formula; space group; case; method; remark; net spin moment [Bohr magnetons per atom]; measured
S6Se2VW3; P3m1; -; r2SCAN+D3(BJ)-ATM; -; 0.1; -
Fe4Ni5Pt; Amm2; -; DFT-PBEsol; -; 1.4; -
Ag2CuFeO8P2; P-4; +1.5% strain applied along the [001] axis; DFT-r2SCAN; -; 0.4; -
Fe2Ni4PdPt; P4/mmm; -; PBEsol+SOC; -; 1.2; -
Co2Mn4PbSi; P-4m2; -; HLE17; -; 2.1; -
Al8Eu2Ge3Rh2Si; I4mm; at 16 GPa; DFT-PBEsol; -; 0.9; -
NpSe; Pm-3m; -; DFT-r2SCAN; -; 2.5; -
Cu3Ti2; I4/mmm; -; DFT-HSE06; doubtful: the k-mesh, or the interpolation on it, may be too coarse; 0.3; -
BaCu3O4; Cmmm; +2.25% uniaxial strain along [001]; DFT (LDA); doubtful; 0.0; -
NbCo2; P63/mmc; +1.6% biaxial strain in the (0001) plane; rVV10; -; 0.3; -
CrMn2; Fd-3m; at the lattice parameters of WMn2; WC; -; 0.0; -
CuP2U; P4/nmm; -; DFT-r2SCAN; -; 0.6; CuP2U (I4/mmm): saturation moment per atom = 0.245 μB (single crystal, magnetisation)
Al4Co2Mn; R-3m; -; LDA+SOC; -; 0.4; -
PtS8Sn2V; P-3m1; ferromagnetic; rev-vdW-DF2; -; 0.1; -
FePd4Ni4; C2/m; +2% biaxial strain in the (100) plane, other dimensions held; DFT-PBEsol; -; 0.8; -
MnPt2Ni5; Cmmm; -; DFT-PBEsol; -; 0.9; -
Ag2CoSnS4; I-42m; -; DFT-PBEsol; -; 0.4; -
Na2NiS2; Ibam; -; DFT-r2SCAN; not the ground state; 0.4; -
CrAg5; Cmmm; spins parallel; DFT (LDA); -; 0.7; -
Br6CoPt; C2/m; ferromagnetic; rVV10; -; 0.4; -
Al5CoTi2; P4/mmm; at 3 GPa; DFT-PBEsol; -; 0.1; -
CCoIr2Mg; P4/mmm; -; LDA+SOC; -; 0.1; -
FeNi2O6Rh; R3; R3 configuration, 100% heteroatomic pairs; DFT-r2SCAN; -; 0.7; -
C4CrHfZr2; P-1; atomic ordering with C2/m symmetry; HSE03; -; 0.3; -
MgMn2O5Sn2; Cm; -; DFT-PBEsol; not the ground state; 1.0; -
Br3MnTl; Pm-3m; -; DFT-HSE06; -; 0.0; -
AgAuNi6; P4/mmm; ferromagnetic; rVV10+SOC; -; 0.4; -
Co4Fe2GeSi3; Pmm2; +2% strain applied along the [001] axis; DFT-PBEsol; -; 0.4; -
Au2Co2O6Te; C2/m; (010) biaxial strain, ε = +4.5%; DFT-HSE06; -; 0.5; -
Fe5In2Si; Fmmm; -; DFT-PBEsol; not the ground state; 0.0; -
CrO2Sr; P4/mmm; under biaxial strain of +2% in the (100) plane, other dimensions fixed; vdW-DF2; -; 0.0; -
V2Se3; R-3; -; DFT-PBEsol; doubtful: the run may have ended in a false, metastable or unconverged electronic or spin state; 0.2; -